Calculated properties

formula, symmetry, system, theory, remark, result, experimental value
cubic Cd₄SSe₃, P-43m, -, r2SCAN, -, lowest optical phonon frequency at Γ (imaginary shown as negative) 43.45 cm⁻¹; average lattice thermal conductivity at 300 K 8.405 W m⁻¹ K⁻¹; Tr(κ_L)/3 at 300 K with zero isotopic mass variance 8.677 W m⁻¹ K⁻¹, -
monoclinic Si₄GeC₃, Cm, -, r2SCAN, -, theoretical density 3.558 g/cm3; average distance from each atom to its closest neighbor 1.847 Å; cell parameter a 11.15 Å; unit-cell parameter b 3.204 Å; lattice parameter c 5.872 Å; angle between the a and c axes of the conventional cell 100.6 deg, -
monoclinic In₃V₂Nb, C2/m, -, PET-OMAD-S (machine-learned potential), without LO-TO splitting, highest optical phonon frequency at Γ 236 cm⁻¹, -
monoclinic Ag₂KCsO₄, C2, -, TM, -, atomic volume 22.1 A^3/atom, -
tetragonal Ca₃BaH₄N₄, I4mm, -, PBEsol+D3, doubtful: the cell and its end members may not have kept one structure, ΔE_mix vs. I4mm BaHN and I4mm CaHN 56.41 meV/atom, -
orthorhombic Zn₂PdLaCa, Imm2, -, HSEsol, -, atomic volume 22.2 A^3/atom, -
rhombohedral CaBa₂B₂O₆, R-3m, -, PBEsol, doubtful, phonon thermal conductivity perpendicular to the c-axis at 300 K 1.494 W m⁻¹ K⁻¹; κ_ph ∥ c at 300 K 1.364 W m⁻¹ K⁻¹, -
cubic Ag₃PS₄, P-43m, -, PET-OMAD-S (machine-learned potential), -, formation enthalpy -0.16 eV per atom, -
CuInGeTe3Se, P1, -, PBEsol, -, atomic volume 28.4 A^3/atom, -
tetragonal CuLi₄Si, P4/mmm, -, PBEsol, -, "D(E) averaged from about 0.2 eV below to about 0.2 eV above E_F 0.319 states/eV per atom; orientationally averaged unscreened plasma frequency 3.690 eV; bare in-plane plasma frequency ω_p,ab 4.223 eV; intraband plasma frequency ω_p (E ∥ c) 2.279 eV; direction-averaged ρλ 19.94 10⁻¹⁶ Ω m²; ρλ perpendicular to the c-axis 15.39 10⁻¹⁶ Ω m²", -
triclinic GaScZnSe₃Te, P1, -, PBEsol, without LO-TO splitting, highest optical phonon frequency at Γ 280 cm⁻¹, -
orthorhombic Ga₂MgO₄, Cmcm, -, PBEsol, doubtful, direction-averaged hole mass m_h (harmonic mean) 1.540 mₑ, -
orthorhombic Cu₃Mg₅, Cmmm, -, PET-OMat-S (machine-learned potential), -, Hill shear modulus 30.39 GPa; isotropic Young's modulus in the Voigt–Reuss–Hill (VRH) scheme 77.21 GPa; ν (Hill average) 0.270; longitudinal wave velocity of the polycrystalline aggregate 5.029 km s⁻¹; polycrystalline transverse sound velocity 2.822 km s⁻¹; Debye temperature Θ_D from the average sound velocity 363.8 K, -
MgCu2SnSSe3, Cm, -, MACE-MPA-0 (machine-learned potential), without LO-TO splitting, highest optical phonon frequency at Γ 293 cm⁻¹, -
monoclinic Ga₂In₃P₂As₃, C2, -, PET-MAD-S 1.6 (machine-learned potential), without LO-TO splitting, highest optical phonon frequency at Γ 335 cm⁻¹, -
orthorhombic CuAgO₂, Pmmm, -, r2SCAN, -, atomic volume 12.8 A^3/atom, CuAgO2 (R-3m): volume 12.39 Å³/atom (diffraction)
tetragonal Al₂AuTi₃, P4/mmm, -, optPBE-vdW, without LO-TO splitting, highest optical phonon frequency at Γ 309 cm⁻¹, -
tetragonal AuPd₂V, P4/mmm, on the lattice of VPd2Cu, MS1, -, D(E) averaged from about 0.2 eV below to about 0.2 eV above E_F 0.768 states/eV per atom; mean carrier speed at the Fermi energy 4.091 10⁵ m/s, -
rhombohedral In₃Au₂Sb, R3m, -, PET-OMAD-S (machine-learned potential), -, lowest optical phonon frequency at Γ (imaginary shown as negative) 22.32 cm⁻¹, -
tetragonal Bi₂O₂Te, I4/mmm, -, r2SCAN, without LO-TO splitting, highest optical phonon frequency at Γ 392 cm⁻¹, -
tetragonal Ni₂PtCo, P4/mmm, -, SCAN, -, D(E) averaged from about 0.2 eV below to about 0.2 eV above E_F 0.778 states/eV per atom; mean carrier speed at the Fermi energy 3.613 10⁵ m/s; spin polarization near E_F -63.60 %; maximum local spin moment 2.103 μB, -
tetragonal ZnLa₂Ca, P4/mmm, -1.6% biaxial strain in the (100) plane, PBEsol, -, atomic volume 30.9 A^3/atom, -
IrPS, P213, +2.4% uniaxial strain along [001], PBEsol, -, lowest optical phonon frequency at Γ (imaginary shown as negative) 135.0 cm⁻¹, -
monoclinic Al₅Sb₃As₂, Cm, -, PBEsol, -, calculated minimum direct energy gap 1.238 eV, -